Computed values

At the DFT (r2SCAN) level, the (110) facet of YInN2 in P4/mmm (7.2 Å thick) shows a surface formation energy of 0.99 J/m².
According to r2SCAN+SOC, the (001) facet of W2Mo5 in C2/m (10.5 Å thick) has a WF of 3.80 eV.
According to hybrid DFT (HSE06), Cs2SnBrCl2I3 in Cm (remark: doubtful: it includes the strain energy of another functional's geometry) has an enthalpy of mixing ΔH_mix from the Fmm2 end members Cs2SnCl3I3 and Cs2SnBr3I3 of 0.251 meV per atom.
At the DFT-PBEsol level, the (110) facet of body-centered cubic molybdenum (19.9 Å thick) shows a WF of 4.68 eV. In the lab, it shows a work function of 4.95 eV ((110) face).